[PBE] InGa3TeSe3 in P3m1, neutral antisite Ga on the In sublattice (GaIn), 32-atom supercell, -0.75% in-plane biaxial strain, (0001)-oriented in the ordered crystal's frame: calculated max. energy gap near EF = 0.519 eV, calculated E_gap (HOMO-LUMO) = 0.519 eV
[LDA] Ge3Si3N8 in P-6, O substituting for N (next to 3 Ge), 12.5% O: calculated max. energy gap near EF = 2.301 eV, calculated E_gap (HOMO-LUMO) = 0.000 eV
[HSE06] MgZnO2 in P3m1: calculated max. energy gap near EF = 3.239 eV, calculated E_gap (HOMO-LUMO) = 3.239 eV [experiment: Mg0.5Zn0.5O (alloy): band gap = 4.5 eV (film)]
[r2SCAN+D3(BJ)-ATM] Mg5Zn3O8 in R3m: calculated max. energy gap near EF = 3.102 eV, calculated E_gap (HOMO-LUMO) = 3.102 eV
[r2SCAN] WMo3S4Se4 in P3m1, As dopant on a S site (AsS) (site 2 of 4), 25% As doping: calculated max. energy gap near EF = 0.212 eV, calculated E_gap (HOMO-LUMO) = 0.000 eV
[AM05] ScYAlN3 in P3m1, Cd dopant on an Y site (CdY), 1 of 4 replaced: calculated max. energy gap near EF = 0.730 eV, calculated E_gap (HOMO-LUMO) = 0.000 eV
[PBE0] zinc-blende CdTe in F-43m: calculated max. energy gap near EF = 2.366 eV, calculated E_gap (HOMO-LUMO) = 2.366 eV [experiment: band gap = 1.44 eV (β, 300 K)]
[r2SCAN+D3(BJ)] zircon thorium germanate, Ta dopant on a Th site (TaTh), 1 of 6 replaced: calculated max. energy gap near EF = 3.437 eV, calculated E_gap (HOMO-LUMO) = 0.619 eV
[PBE] LaCr2BO6 in R32: calculated max. energy gap near EF = 1.372 eV, calculated E_gap (HOMO-LUMO) = 1.372 eV
[PBEsol] copper diphosphide (CuP2) in P21/c, Zn dopant on a Cu site (ZnCu), 1 of 8 replaced: calculated max. energy gap near EF = 0.700 eV, calculated E_gap (HOMO-LUMO) = 0.000 eV [experiment: undoped CuP2 (P21/c): band gap = 1.51 eV (optical absorption edge at room temperature)]
[MS2] rokühnite (H4FeO2Cl2), N dopant on an O site (NO), 25% N doping (remark: doubtful): calculated max. energy gap near EF = 0.742 eV
[PBEsol] HfZr3O8 in Amm2, neutral vacant O site (VO) (site 1 of 6), 24-site supercell: calculated max. energy gap near EF = 2.835 eV, calculated E_gap (HOMO-LUMO) = 0.940 eV